Computed values

PBEsol run on RbBaBi in P63/mmc finished: atomic volume = 40.6 Å³ per atom
PBEsol run on cubic barium zirconate finished: softest optical mode frequency at q = 0 (negative if unstable) = 88.50 cm-1, ⟨ε_∞⟩ = 4.933, polarization-averaged long-wavelength refractive index = 2.221, extraordinary minus ordinary refractive index = 0.000 [expt.: electronic permittivity 4]
r2SCAN run on GaTiMg2 in P4/mmm finished: density = 3.880 g/cm³, ⟨d_NN⟩ = 2.868 Å, a-axis lattice constant = 4.056 Å, unit-cell parameter c = 4.324 Å, mean distance d_avg of the 12 nearest atoms from the Ga site = 2.932 Å
r2SCAN run on AlAs (aluminum arsenide) in P4_2/mnm, -2.4% [110] uniaxial strain finished: atomic volume = 23.7 Å³ per atom [expt.: unstrained AlAs (F-43m): volume 22.67 Å³/atom (diffraction)]
LDA run on K2SnZn2Te4 in C2/m finished: theoretical E_gap = 0.43 eV
r2SCAN run on BiLaLi2SeS3 in Pm (remark: doubtful) finished: average electron effective mass = 0.45 mₑ
r2SCAN run on SnSiC in P-3m1, -1.5% [1-100] uniaxial strain finished: softest optical mode frequency at q = 0 (negative if unstable) = 76.86 cm-1
PBEsol run on NbTaMg4N6 in Cm, at p = 2.5 GPa finished: softest optical mode frequency at q = 0 (negative if unstable) = 117.7 cm-1, ⟨ε_∞⟩ = 6.519, polarization-averaged long-wavelength refractive index = 2.553
GFN1-xTB (tight binding) run on HfSi5C6 in R3 finished: K_0 = 179 GPa
HSE03 run on Sn3TiS3Se5 in P3m1 finished: theoretical E_gap = 0.85 eV
r2SCAN run on Zn2Pb2S3Te in Pm finished: softest optical mode frequency at q = 0 (negative if unstable) = 40.27 cm-1
r2SCAN run on OsGa in Pm-3m finished: mean density of states in a window of roughly ±0.2 eV centred on E_F = 0.691 states/eV per atom, average Fermi velocity = 6.551 10⁵ m/s